Simulation summary

Crystal; Space group; System; Theory; Remark; Result; measured
Ta2Nb2CN3; Cm; -; MN12-L; -; electronic DOS in a window of about ±0.2 eV centered on the Fermi energy 0.305 states/eV per atom; -
Ag₅AlPd₃; Imm2, no. 44; -1.2% biaxial strain in the (010) plane; GGA-PBEsol; -; average volume per atom 15.5 Å^3/atom; -
Ga₄S₇Sn; Pc, no. 7; +2% biaxial strain in the (001) plane; r²SCAN; -; "cell length a 7.450 Å; b-axis lattice constant 6.538 Å; lattice constant c 12.45 Å; theoretical density 3.561 g/cm³; mean NN distance 2.304 Å; min. Ga–1NN distance 2.221 Å"; "Ga4S7Sn (Pc): a = 7.269, b = 6.361, c = 12.408 Å (293 K, X-ray diffraction, on the paper's own axes); unstrained Ga4S7Sn (monoclinic, Pc): density = 3.757 g/cm³ (calculated from X-ray cell)"
ordered Mg₀.₅Hg₀.₅S; P2₁/m, no. 11; -; GLLB-SC; -; calculated Eg (direct) 2.505 eV; -
As2S2Se; R3m; +1% biaxial strain in the (0001) plane, other dimensions held; rev-vdW-DF2; -; "E_strained − E_unstrained 1.899 meV atom⁻¹; avg. in-plane stress (+ = tension) 1.466 GPa"; -
Fe₄SnTi₃; P4/mmm, no. 123; -; r²SCAN; -; average volume per atom 13.2 Å^3/atom; -
BrSbTe; P3m1, no. 156; -; rev-vdW-DF2; -; average volume per atom 33.0 Å^3/atom; -
Au₄V; C2/m, no. 12; +3% biaxial strain in the (100) plane, other dimensions held; r²SCAN; -; "electronic DOS in a window of about ±0.4 eV centered on the Fermi energy 0.448 states/eV per atom; maximum local spin moment 2.541 Bohr magnetons; E_strained − E_unstrained 26.72 meV atom⁻¹; avg. in-plane stress (+ = tension) 7.626 GPa"; unstrained Au4V (I4/m): ordered moment = 1 μB (for V, pulsed-field magnetization)
gold(III) chloride; P2₁/c, no. 14; +4.5% shear strain between [001] and [010]; r2SCAN+D3(BJ); -; calculated band gap 1.38 eV; -
Ag₂GeHgSe₂Te₂; Ama2, no. 40; -; LDA; doubtful: it includes the strain energy of another functional's geometry; relative energy E_rel (reference: Fmm2 ordering) 79.00 meV atom⁻¹; -
HgMg₅S₄Se₂; P3m1, no. 156; -4.5% biaxial strain in the (11-20) plane; MGGAC; -; electron band mass 0.31 m_0; -
Sc3Ru2Fe; P4/mmm; at 12 GPa; GGA-PBEsol; -; average volume per atom 14.5 Å^3/atom; -